First-principles data

## triclinic SrCu$_2$SiS$_3$Se [P1], +1.6% (001) biaxial strain
HSE06 results
theoretical smallest direct gap: 2.650 eV

## tetragonal Na$_2$MgSnSe$_4$ [I$\bar{4}$], at 1 gigapascals
HSE06 results
remark: without LO-TO splitting
highest phonon wavenumber at q = 0 (without LO–TO splitting): 308 1/cm

## rhombohedral LaScIn$_2$O$_6$ [R$\bar{3}$]
optPBE-vdW results
polycrystalline shear modulus in the Voigt-Reuss-Hill approximation: 51.59 GPa
E$_{Hill}$: 135.0 GPa
stiffness matrix element C11: 216.4 GPa
stiffness matrix element C12: 91.44 GPa
stiffness matrix element C13: 69.03 GPa

## monoclinic Lu$_2$TiO$_5$ [C2/c]
SevenNet-l3i5 (machine-learned potential) results
frequency of the lowest Γ-point optical mode (negative values denote imaginary frequencies): -142.9 1/cm

## orthorhombic SrCa$_3$S$_4$ [Cmmm]
r2SCAN results
theoretical bandgap: 2.8 eV

## chalcopyrite cadmium tin phosphide, +1.5% shear, axes [110] and [001]
r2SCAN results
frequency of the lowest Γ-point optical mode (negative values denote imaginary frequencies): 59.76 1/cm

## tetragonal GeSiC$_2$ [P$\bar{4}$m2], at 4 gigapascals
HSE06 results
theoretical bandgap: 2.3 eV

## trigonal BaBi$_2$S$_6$ [P$\bar{3}$1m]
PBEsol results
bulk modulus K: 34 GPa

## TaGe2 [P6222]
PBEsol+SOC results
remark: doubtful: it includes the strain energy of another functional's geometry
E$_{form}$: -0.3 eV atom⁻¹

## Sc2Ru4BCSi2 [Amm2]
PBEsol results
DOS near E$_F$ (about ±0.2 eV): 0.362 states/eV per atom
polycrystalline shear modulus in the Voigt-Reuss-Hill approximation: 61.05 GPa
E$_{Hill}$: 167.1 GPa
Voigt-Reuss-Hill Poisson ratio ν$_{VRH}$: 0.368
aggregate compressional wave velocity V$_P$: 6.347 km/s
transverse elastic wave velocity in the polycrystal: 2.896 km/s

## MgCd2ZnSe4 [R3m]
PBEsol results
volume: 26 Å³/atom

## inverse perovskite Sr$_3$SnO
r2SCAN results
volume: 27 Å³/atom

## cubic SrAg$_5$ [F$\bar{4}$3m], at 0.5 gigapascals
OFR2 results
volume: 20 Å³/atom
experiment: SrAg5 (P6/mmm) at ambient pressure: volume = 21.29 Å³/atom (diffraction)

## MgCu2Ga [Fm-3m]
r2SCAN results
remark: without LO-TO splitting
highest phonon wavenumber at q = 0 (without LO–TO splitting): 290 1/cm

## La2InGe [P4/mmm]
HSE06 results
DOS near E$_F$ (about ±0.2 eV): 0.496 states/eV per atom
mean Fermi speed: 5.196 10⁵ m/s

## tetragonal Au$_2$AgPd$_2$Sn [P$\bar{4}$m2]
PBEsol results
DOS near E$_F$ (about ±0.2 eV): 0.342 states/eV per atom
orientationally averaged unscreened plasma frequency: 4.456 eV
basal-plane Drude plasma energy ħω_p: 4.421 eV
intraband plasma frequency ω$_p$ (E ∥ c): 4.524 eV
orientation-averaged ρλ product: 17.61 10⁻¹⁶ Ω m²
product of resistivity and electron mean free path in the ab plane: 18.65 10⁻¹⁶ Ω m²

## orthorhombic Sr$_5$Se$_4$Te [Immm], fixed Ba$_5$Se$_4$Te cell
DD-r2SCANH results
theoretical smallest direct gap: 3.732 eV

## orthorhombic PdNiGeSi [Pmn2$_1$]
PET-OMat-S (machine-learned potential) results
polycrystalline shear modulus in the Voigt-Reuss-Hill approximation: 49.10 GPa
E$_{Hill}$: 131.4 GPa
Voigt-Reuss-Hill Poisson ratio ν$_{VRH}$: 0.338
aggregate compressional wave velocity V$_P$: 5.125 km/s
transverse elastic wave velocity in the polycrystal: 2.534 km/s
Θ$_D$ (elastic): 347.8 K

## cubic TiMn$_2$Ga [Fm$\bar{3}$m]
PBEsol+DMFT results
highest long-lived on-site d-electron moment in the paramagnetic (PM) phase: 2.014 Bohr magnetons
maximum equal-time d-shell moment: 2.732 Bohr magnetons

## Pt3S2Se4 [P3m1]
r2SCAN+rVV10 results
frequency of the lowest Γ-point optical mode (negative values denote imaginary frequencies): 25.97 1/cm

## Sc4SbAs3 [Pm-3m]
PBEsol results
E$_{form}$: -1.3 eV atom⁻¹

## monoclinic NaLi$_2$V$_3$O$_6$ [Cm]
PBEsol results
E$_{form}$: -2.3 eV atom⁻¹

## cubic VMnFeSn [F$\bar{4}$3m], fixed TaMnFeSn cell
optPBE-vdW results
remark: doubtful: the cells may be in different spin or electronic states, so their differences needn't come from the stated change
frequency of the lowest Γ-point optical mode (negative values denote imaginary frequencies): 120.8 1/cm

## wurtzite zinc(II) oxide, -0.75% (10$\bar{1}$0) biaxial strain
AM05 results
strain-induced change in total energy: 0.885 meV/atom
mean biaxial stress (tension positive): -1.407 GPa